Computed values

lithium cobalt fluoride LiCoF4 in P21/c, -2% [010] uniaxial strain by DFT-PBE -> lattice constant a 5.557 Å, lattice constant b 4.641 Å, lattice constant c 5.706 Å, density 3.541 g/cm³, mean distance to the nearest neighbour 1.924 Å, shortest distance from F to its first shell of neighbours 1.840 Å; vs expt.: LiCoF4 (P21/c): a = 5.447, c = 5.54 Å (Guinier X-ray powder diffraction, on the paper's own axes)
ZnSnN2 in P3m1 by DFT-PBEsol -> lattice constant a 3.381 Å, lattice constant c 5.463 Å, density 6.511 g/cm³, mean distance to the nearest neighbour 2.039 Å
Ni6AuCu2Sn3 in Immm, -2% biaxial strain in the (100) plane by DFT-PBEsol -> lattice constant a 4.107 Å, lattice constant b 6.443 Å, lattice constant c 11.84 Å, density 10.94 g/cm³, mean distance to the nearest neighbour 2.508 Å, shortest distance from Cu to its first shell of neighbours 2.500 Å
zinc indium scandium oxide Zn4InScO7 in P63/mmc, under biaxial strain of +3% in the (0001) plane by DFT-r2SCAN -> lattice constant a 3.449 Å, lattice constant c 32.41 Å, density 5.303 g/cm³, mean distance to the nearest neighbour 1.999 Å, shortest distance from Zn to its first shell of neighbours 1.954 Å, longest distance from Zn to its first shell of neighbours 2.065 Å
scandium tantalum oxide ScTaO4 in Cmc21, under biaxial strain of +0.8% in the (100) plane by DFT-PBE -> lattice constant a 3.732 Å, lattice constant b 16.02 Å, lattice constant c 5.300 Å, density 6.077 g/cm³, mean distance to the nearest neighbour 1.972 Å, shortest distance from O to its first shell of neighbours 1.849 Å
CoAuSn8 in C222 by DFT-PBEsol -> lattice constant a 6.404 Å, lattice constant b 11.35 Å, lattice constant c 6.356 Å, density 8.664 g/cm³, mean distance to the nearest neighbour 2.684 Å
sodium yttrium iron oxide NaY2FeO6 in R-3, +3% [0001] uniaxial strain by DFT-r2SCAN -> lattice constant a 5.588 Å, lattice constant c 13.23 Å, density 4.909 g/cm³, mean distance to the nearest neighbour 1.968 Å, shortest distance from O to its first shell of neighbours 1.856 Å, longest distance from O to its first shell of neighbours 1.856 Å
barium strontium titanium oxide BaSr2Ti3O9 in P4/mmm, under biaxial strain of -0.8% in the (001) plane by DFT-r2SCAN -> lattice constant a 3.910 Å, lattice constant c 11.89 Å, density 5.483 g/cm³, mean distance to the nearest neighbour 2.119 Å, shortest distance from O to its first shell of neighbours 1.952 Å, longest distance from O to its first shell of neighbours 2.034 Å
hafnium vanadium tungsten nitride HfV2WN4 in P3m1, at 4.5 GPa by DFT-PBE -> lattice constant a 2.885 Å, lattice constant c 10.76 Å, density 11.14 g/cm³, mean distance to the nearest neighbour 2.106 Å, mean distance from the V site to its 6 nearest neighbours 2.095 Å
copper iron platinum fluoride CuFePt2F12 in P-1 by DFT-PBE -> lattice constant a 5.253 Å, lattice constant b 5.527 Å, lattice constant c 9.100 Å, density 5.545 g/cm³, mean distance to the nearest neighbour 1.974 Å
ordered Zr0.25Ti0.75O2 in C222, +1% [001] uniaxial strain by DFT-PBE -> lattice constant a 5.425 Å, lattice constant b 9.987 Å, lattice constant c 5.511 Å, density 4.035 g/cm³, mean distance to the nearest neighbour 1.960 Å, shortest distance from O to its first shell of neighbours 1.930 Å
intermetallic Cu2NiSn in Pmmn by DFT-PBEsol -> lattice constant a 4.273 Å, lattice constant b 5.232 Å, lattice constant c 4.746 Å, density 9.531 g/cm³, mean distance to the nearest neighbour 2.579 Å, shortest distance from Ni to its first shell of neighbours 2.608 Å